monoclinic Ni1 Ru1 Si2 [P21]; HSE03; calculated energy band gap: 0.00 eV
monoclinic Au1 Cl4 Sc1 [C2/m]; GGA-PBEsol; calculated energy band gap: 1.04 eV
siderite (FeCO3) [R-3c]; LAK; calculated energy band gap: 0.00 eV
trigonal Cd1 S3 Zn2 [P3m1], (0001) in-plane biaxial strain of -1.6%; HSE06@PBE; calculated energy band gap: 2.46 eV
Ti6FeTeS [P-6]; GGA-PBEsol; calculated energy band gap: 0.00 eV
monoclinic hafnium titanate (HfTiO4) [P21/m], at 6 GPa; GGA-PBE; calculated energy band gap: 2.88 eV [observed: HfTiO4 (orthorhombic, Pbcn): optical gap 3.42 eV (nanostructure, nanocrystalline sputtered film, allowed indirect transition, optical transmission)]
tetragonal O6 Ru1 Sr2 Ti1 [P4/mmm], (100) in-plane biaxial strain of -1.2%; GGA-PBEsol; calculated energy band gap: 0.00 eV
rhombohedral Li2 Nb1 O6 Ta1 [R3], biaxially strained by +1.6% in the (0001) plane, cell otherwise fixed; PBEsol0; calculated energy band gap: 5.66 eV
orthorhombic C1 Te1 W1 [Cmc21]; PBE+D3(BJ); calculated energy band gap: 0.00 eV
monoclinic Cu2GeS3 [Cc], +1% biaxial strain in the (001) plane; LDA (remark: doubtful: the gap is so narrow that the bands may be crossed or inverted); calculated energy band gap: 0.06 eV [observed: unstrained Cu2GeS3 (Cc): band gap 1.59 eV (exciton photoluminescence)]
monoclinic Hf2 S6 Zr1 [C2/m], (001) in-plane biaxial strain of -3%; LDA; calculated energy band gap: 0.34 eV
monoclinic iron(III) oxychloride (FeOCl) [P2/c], uniaxial [100] strain of -1.5%, laterally clamped; HSE03; calculated energy band gap: 2.65 eV [observed: unstrained FeOCl (Pmmn): band gap 1.9 eV]
hexagonal I2 Mo1 P2 W1 [P-6m2], at 2 GPa; LDA; calculated energy band gap: 0.00 eV
monoclinic Ge1 Si7 [Cm], relaxed from the Cm phase; r2SCAN0; calculated energy band gap: 1.89 eV
HfZr2Nb2O10 [R-3m]; GGA-PBE; calculated energy band gap: 0.00 eV
tetragonal Cd6 S3 Se2 Te1 [P4/mmm]; GGA-PBE; calculated energy band gap: 0.00 eV